When NiCo2B2 (space group Pnnm, orthorhombic) is calculated with r2SCAN meta-GGA, the bulk modulus is 264 GPa.
We ran PBEsol+DMFT at 600 K with a fixed double counting, paramagnetic on Al3Ni2Cu6GeS12 (space group I-4, tetragonal) (double counting: fixed, bands: pbesol, kelvin: 600) and found that its paramagnet's gap by DMFT is 0.0 eV, its mass enhancement by DMFT is 1.51, its electronic heat capacity coefficient γ by DMFT, per formula unit is 77.4 mJ/(mol K²), its paramagnet's largest lasting local moment along one axis by DMFT is 0.66 μB and its largest instantaneous local moment along one axis by DMFT is 1.13 μB.
When WCu3O5 (space group Cm, monoclinic) is calculated with r²SCAN+U (remark: the magnetic order is undecided), the net moment is 0.05 μB per atom.
We ran r²SCAN+U on TiCuAgRb4F12 (space group I41md, tetragonal) and found that its energy of formation is -2.81 eV per atom.
When Fe3ScSi2 (space group P6/mmm, hexagonal) is calculated with r2SCAN meta-GGA, the largest atomic moment is 2.21 μB, the magnetisation is 0.00 T, the size of the spin polarisation at Fermi level is 0.00 % and the lead of parallel spins over the best other order is -81 meV per magnetic atom.
When Mo2Mg6O9 (space group P-1, triclinic) is calculated with r²SCAN+U, the net moment is 0.00 μB per atom.
We ran r²SCAN+DMFT at 600 K with a fixed double counting on ZnNi2Co (space group Fm-3m, cubic) (double counting: fixed, bands: r2scan, kelvin: 600) and found that its magnetic ions' share of the states at the poorer edge of the gap by DMFT, taken as 0 if there is no gap or a wide band sets it is 0.00 % and its mean lasting moment of the Co atoms by DMFT is 1.36 μB.
When As2Te3 (space group P21/c, monoclinic) is calculated with r²SCAN+rVV10, the shear modulus is 13 GPa and the Young's modulus is 31 GPa.
When AuSrAs (space group P63/mmc, hexagonal) is calculated with r²SCAN+rVV10, the shear modulus is 38 GPa and the Young's modulus is 96 GPa.
We ran r2SCAN meta-GGA on Sc6Ni3P4S2 (space group Cmcm) and found that its net moment is 0.00 μB per atom.
In the lab, Co2SiO4 (Fd-3m) shows a bulk modulus of 206 GPa (spinel, pressure derivative assumed 4, static compression XRD). When Co2SiO4 (space group Fd-3m, cubic) is calculated with r²SCAN+U, the bulk modulus is 212 GPa.
When Co3In (space group Cmcm) is calculated with r2SCAN meta-GGA, the energy of formation is 0.10 eV per atom.
We ran AFQMC on cohesion (with the RPA's size correction) on SeBr2 (space group P42/mnm, tetragonal) and found that its cohesive energy by AFQMC is 1.74 eV per atom and its share of the cohesive energy that comes from correlation is 94 %.
We ran r²SCAN+U+rVV10 on Co2B6O9F3(NO3) (space group R3) and found that its volume is 10.0 Å³ per atom.
We ran r²SCAN+rVV10 on RuRhInSb4 (space group P21/c) and found that its volume is 22.4 Å³ per atom.
Experiment gives Co3S4 (Fd-3m) a volume of 14.84 Å³/atom (diffraction). We ran r2SCAN meta-GGA on Co3S4 (space group Fd-3m) and found that its volume is 15.1 Å³ per atom.
We ran r²SCAN+U+rVV10 on PtCu4O5 (space group C2/m, monoclinic) and found that its energy of formation is -0.68 eV per atom.
We ran r2SCAN meta-GGA on ZrScCuS4 (space group Imma, orthorhombic) and found that its mean voltage with Li down to 0.05 V is 0.89 V, its capacity for Li down to 0.05 V is 654 mAh/g and its change of volume with Li down to 0.05 V is 70 %.
We ran r²SCAN+U on OsNi3MgLi3O8 (space group P2, monoclinic) and found that its largest atomic moment is 1.67 μB, its magnetisation is 0.00 T and its lead of parallel spins over the best other order is -33.7 meV per magnetic atom.
When Be2Zn2MgTe5 (space group I-42d, tetragonal) is calculated with r²SCAN+rVV10, the volume is 26.6 Å³ per atom.
When NiAsO4 (space group P21/c, monoclinic) is calculated with a test of r²SCAN+U's magnetic order (no splitting calculated) (remark: not an altermagnet), the mean altermagnetic splitting in HSE06 is 0.000 eV.
We ran r2SCAN meta-GGA on MoNbZrN5 (space group C2/m, monoclinic) (spin-unpolarized) and found that its energy of formation is -0.84 eV per atom.
We ran r2SCAN meta-GGA on PbGeF6 (space group R-3, rhombohedral) and found that its bulk modulus is 18 GPa.
When Sn2Si (space group P21/m, monoclinic) is calculated with r2SCAN meta-GGA, the volume is 30.4 Å³ per atom.